DFT results

* η-AuSn₄ (Ccce, orthorhombic), (001) surface, 13.0 Å thick layer: optB88-vdW (remark: doubtful: it includes the strain energy of another functional's geometry) surface energy 0.54 J/m2
* AlGa₃N₃P (Pm, monoclinic): r2SCAN meta-GGA mean distance from Al to its 2 nearest neighbours 1.858 Å, mean distance from Ga to its 2 nearest neighbours 2.012 Å
* ordered Zr₀.₄Ti₀.₆N (Immm, orthorhombic), (010) surface, 6.6 Å thick layer: HSE06 hybrid DFT work function 2.41 eV
* Nb₃Ir (Pm3̄n, cubic), Co(Nb) defect, on 1 of 24 sublattice sites: rev-vdW-DF2 density of states within about 0.4 eV of the Fermi level 0.830 states/eV per atom
* RhGe₄ (P3₁21, trigonal): r²SCAN+SOC density of states within about 0.4 eV of the Fermi level 0.239 states/eV per atom
* RbCuO2 (Cmcm), (100) surface, 12.1 Å film: GGA-PBEsol ionization energy 3.59 eV
* Co₃Cu₅ (R3̄m, rhombohedral), Pd(Cu) defect (next to 6 Co and 6 Cu), Pd doping level: 20%: DFT-LDA density of states within about 0.4 eV of the Fermi level 0.921 states/eV per atom, spin polarisation near the Fermi level -58.65 %, net spin moment of the cell 5.149 μB, largest spin moment on one atom 1.654 μB
* Pd3Zn2O8 (C2/m), (110) surface, 10.0 Å film: HISS electron affinity 5.76 eV
* Au4CuInSn6 (R3), neutral Sn vacancy (site 1 of 2), 24-atom cell, from the pure elements: PET-OMat-S (machine-learned potential) formation energy 0.17 eV
* NbAu (Cmme, orthorhombic): r²SCAN+D3(BJ) volume 17.3 Å³/atom
* PbSnSSe (Cm), As substituting for Se (next to 2 Pb and 3 Sn), 1 in 6: r²SCAN+rVV10 lattice constant a 14.49 Å, lattice constant b 4.108 Å, lattice constant c 8.743 Å, mean distance from the doped site to its 5 nearest neighbours 2.916 Å, change in volume per atom -1.064 %
* Ta₂MoGa (P4/mmm, tetragonal), (110) surface, 7.0 Å thick layer: PET-MAD-S 1.6 (machine-learned potential) surface energy 2.38 J/m2
* Cd3SnS4 (P4/mmm), P substituting for S (next to 5 Cd and 1 Sn), 1 in 16: DFT-LDA (remark: doubtful: it includes the strain energy of another functional's geometry) substitution energy 1.36 eV
* Pd₅Ge (C2/m, monoclinic): r²SCAN+SOC (remark: doubtful: it includes the strain energy of another functional's geometry) formation energy -0.31 eV/atom
* ordered Sn₀.₅Ge₀.₅S₀.₇₅Se₁.₂₅ (Pm, monoclinic), 2D sheet, 1-layer slab: rVV10 cleavage energy 0.38 J/m2
* K₄CdCl₆ (R3̄c, rhombohedral), neutral V(K) defect (6-fold site), 44 atoms per supercell: r²SCAN+rVV10 calculated widest gap near the Fermi level 4.761 eV, calculated gap between filled and empty levels 0.000 eV
* chalcopyrite AgAlSe₂: DD-r²SCANH calculated widest gap near the Fermi level 2.775 eV, calculated gap between filled and empty levels 2.775 eV; vs expt.: band gap = 2.7 eV (powder, diffuse reflectance)
* CoGa₂Al₆ (Immm, orthorhombic), (100) surface, 8.2 Å thick layer: r2SCAN meta-GGA (remark: doubtful) density of states within about 0.2 eV of the Fermi level 0.373 states/eV per atom
* PuOBr (P4/nmm, tetragonal), (100) surface, 4.0 Å thick layer: r2SCAN meta-GGA net magnetic moment 1.67 μB/atom
* TeSe (P2₁2₁2₁, orthorhombic), (001) surface, 5.6 Å thick layer: HSE06 hybrid DFT (remark: doubtful: this k-mesh is coarse for a metal) ionization energy 4.94 eV
* Sc₄GaN₃ (P6₃/mmc, hexagonal): r2SCAN meta-GGA density of states within about 0.4 eV of the Fermi level 0.214 states/eV per atom
* Ti₄CoGe₃ (I4/mcm, tetragonal): r2SCAN meta-GGA density of states within about 0.4 eV of the Fermi level 0.904 states/eV per atom
* FePd3Cu (Cmcm), (001) surface, 3.9 Å film: PBEsol+DMFT calculated band gap 0.00 eV
* CaNi4Sb2 (P42/mnm), neutral H interstitial, 28-atom cell: GGA-PBEsol density of states within about 0.4 eV of the Fermi level 0.788 states/eV per atom
* Ta₄Ir₄Al₇Pb (Fmm2, orthorhombic), closely spaced impurity pair: r²SCAN+SOC (remark: doubtful: it includes the strain energy of another functional's geometry) interaction energy of the pair (negative for attraction) -0.213 eV
* ilmenite-type ZnSnO₃ (R3̄, rhombohedral), Cu(Sn) defect, on 1 of 8 sublattice sites: BEEF-vdW net spin moment of the cell 0.999 μB, largest spin moment on one atom 0.432 μB
* ordered Sc₂CS₀.₅Se₀.₅ (P6̄m2, hexagonal): r²SCAN+SOC density of states within about 0.4 eV of the Fermi level 0.067 states/eV per atom
* CdSn₂Te₃ (I4/mmm, tetragonal), neutral V(Sn) defect, relative to the pure elements, supercell of 30 atoms: optPBE-vdW (remark: doubtful: it includes the strain energy of another functional's geometry) formation energy 0.54 eV
* FeTa2S6 (C2/m), sheet, 2 layers: HISS net magnetic moment 0.22 μB/atom
* Ca₂Pt₃ZnSi₄ (C222, orthorhombic), Sb(Si) defect (site 1 of 3), on 1 of 12 sublattice sites: MS0 density of states within about 0.4 eV of the Fermi level 0.377 states/eV per atom
* Ca₃Zn₂As₄ (C2/m, monoclinic), Ga(Zn) defect, on 1 of 8 sublattice sites: r2SCAN meta-GGA lattice constant a 15.39 Å, lattice constant b 4.178 Å, lattice constant c 6.755 Å, mean distance from the doped site to its 4 nearest neighbours 2.525 Å, change in volume per atom 0.130 %
* NbMnCoGa, slab cut parallel to the (110) plane, about 10 Å thick, with iron in place of the outermost cobalt: GGA-PBEsol density of states within about 0.2 eV of the Fermi level 0.695 states/eV per atom, spin polarisation near the Fermi level -22.26 %, largest spin moment on one atom 3.004 μB